Calculated properties

According to HSE06, Cu2ZnSnS4 (space group Pmn21) has a volume of 20.2 Å³ per atom. As measured, Cu2ZnSnS4 (I-4) has a volume of 20.02 Å³/atom (293 K, diffraction).

According to optPBE-vdW, SrPbF6 (space group R-3) has a volume of 14.2 Å³ per atom. In experiments on SrPbF6 (P42/mmc), the volume is 15.20 Å³/atom (diffraction).

According to CHGNet 0.3.0 (machine-learned potential), RbCrSe2O8 (space group P-3) has a volume of 16.1 Å³ per atom.

At the r²SCAN level, Ga4Al3Sb4As3 (space group Imm2) shows a volume of 26.4 Å³ per atom.

According to r²SCAN, strontium zinc oxide (space group R-3m) (biaxially strained by -2% in the (10-10) plane) has a volume of 18.5 Å³ per atom. When unstrained SrZnO2 (Pnma) is measured, the volume is 13.90 Å³/atom (diffraction).

At the rev-vdW-DF2 level, Hf2VS6 (space group R-3) (under an applied pressure of 1 GPa) shows a volume of 19.7 Å³ per atom.

At the TPSS level, Ta3Ag (space group Cmmm) (under an applied pressure of 8 GPa) shows a volume of 17.0 Å³ per atom.

According to PET-OMAD-S (machine-learned potential), Ti5Ru6 (space group Immm) (biaxially strained by -2% in the (100) plane) has a volume of 14.4 Å³ per atom.

According to PBEsol, SrBiFeNbO6 (space group R3) has a volume of 12.8 Å³ per atom.

At the r²SCAN level, B2PSb (space group R3m) shows a volume of 14.8 Å³ per atom.

At the PET-OMAD-S (machine-learned potential) level, Mg2Si3 (space group Pnnm) shows a volume of 18.8 Å³ per atom.

At the PBEsol level, Sc3ZnN (space group Cmcm) shows a volume of 16.5 Å³ per atom.

At the vdW-DF-C09 level, Mn2Rh3Sb (space group P-3m1) shows a volume of 14.8 Å³ per atom.

According to PET-OMat-S (machine-learned potential), Sc3Ag3MnSe8 (space group R-3m) has a volume of 23.2 Å³ per atom.

At the HSE03 level, SrMoS3 (space group Pm-3m) (under an applied pressure of 1.5 GPa) shows a volume of 20.9 Å³ per atom.

At the PBEsol level, B7N3P3As (space group Imm2) (under an applied pressure of 4 GPa) shows a volume of 9.1 Å³ per atom.